Simulation summary

InAl4As3Sb2 (space group Imm2), (010) surface, 8.4 Å film / GGA-PBEsol / calculated band gap 0.69 eV
Y2Cu2Ga (space group C2/c), (100) facet, 9.1 Å film / r2SCAN+rVV10 / calculated band gap 0.00 eV
TiNb7 (space group I4/mmm), (100) surface, 11.5 Å film / r2SCAN+SOC / work function 4.58 eV
V2Ru (space group P-3m1) / MACE-MPA-0 (machine-learned potential) / energy of formation -0.29 eV/atom
TaHf2S4Se2 (space group Cm) / r2SCAN+D3(BJ) / calculated band gap 0.00 eV
BaIr8P4 (space group I4/m), (110) surface, 22.0 Å film / r²SCAN / surface energy 1.85 J/m2
GaTaO4 (space group Pnc2), neutral Ta-on-Ga antisite, 24-atom cell / DD-RSH-CAM / calculated widest gap near the Fermi level 3.693 eV / calculated gap between filled and empty levels 2.279 eV; vs observed: undoped GaTaO4 (P2/c): band gap = 4.61 eV (powder, diffuse reflectance)
rubidium tetrafluoromanganate(II) (space group C2/m) / r²SCAN / lattice constant a 5.967 Å / lattice constant b 5.968 Å / lattice constant c 7.535 Å